Calculated properties

Formula  Symmetry  Case  Method  Remark  Phonon-limited resistivity at 300 K [μΩ cm]  expt.
Ti3MoSi2  Cmmm  -  DFT-PBEsol  -  53.1  -
ordered Hf0.5Zr0.5N  Pmma  -  DFT-PBEsol  -  14.3  -
WIr2Cu  I4/mmm  -  DFT-PBEsol  -  10.2  -
W2C  Pnnm  -  DFT-r2SCAN  -  22.2  W2C (Fe2N type, P63/mmc): resistivity 81 μΩ cm
BaMgPt2In  I-4m2  on the lattice of BaMgPt2Al  DFT-PBEsol  -  16.1  -
ZnNiSb2  P-3m1  -  DFT-PBEsol  -  15.9  -
Sc2N  P6_3mc  -  DFT-PBEsol  -  35.1  -
AgPt  P4/nmm  -  DFT-PBEsol  -  10.6  -
W7Ir  C2/m  -  DFT-PBEsol  -  29.8  -
Zr3Pd  Pm-3n  -  DFT-PBEsol  doubtful  73.0  -
LaZn3Al  I4mm  -  DFT-PBEsol  -  20.2  -
PdNiGe  P4/nmm  +0.5% strain applied along the [001] axis  DFT-r2SCAN  -  12.0  -
Mo5IrAl2  P-4m2  -  DFT-PBEsol  -  28.5  -
BaGa4  I4/mmm  -  DFT-PBEsol  -  20.1  -
Cu3Ni  P6_3/mmc  -  DFT-r2SCAN  -  3.5  Cu0.75Ni0.25 (alloy, Fm-3m): resistivity 30.6 μΩ cm (polycrystal, 293 K, annealed, nominal composition)
SrPtZn  P4/nmm  -  DFT-PBEsol  -  14.4  -
CeMg2Si2-type BaPd2As2  -  -  DFT-PBEsol  -  40.6  -
PdAl2  P-62m  -  DFT-PBEsol  -  23.7  -
TaRu2Ti  Fm-3m  -  DFT-r2SCAN  -  34.2  -
YAgCu  I4mm  -  DFT-r2SCAN  -  14.0  -
TaZn3  P4/mmm  -  DFT-r2SCAN  -  10.8  -
CoGa2  P4/mmm  -  DFT-r2SCAN  -  9.4  -
Hf3TiC4  P4/mmm  -  DFT-r2SCAN  -  19.2  -
V6Al2C  Immm  -  DFT-PBEsol  -  56.1  -
Nb2SiC  P6_3/mmc  in the Nb2GaC lattice  DFT-r2SCAN  -  27.5  -
RuRhGa2  Fm-3m  -  DFT-PBEsol  -  4.7  -
BaMg2Ag4  I4/mmm  -  DFT-PBEsol  -  16.5  -
ordered ZrIn0.5Al0.5  I-4m2  -  DFT-PBEsol  -  46.2  -
CuTaGe  I4/mmm  -  DFT-PBEsol  -  27.1  -
rock-salt InP  Fm-3m  -  DFT-PBEsol  doubtful  25.1  -
TiNbTaN3  Cm  -  DFT-r2SCAN  -  44.3  -
orthorhombic WP  -  +1% strain applied along the [100] axis  DFT-PBEsol  -  35.2  unstrained WP (orthorhombic MnP-type (B31), Pnma): resistivity 40 μΩ cm (single crystal, 295 K, four-probe resistivity)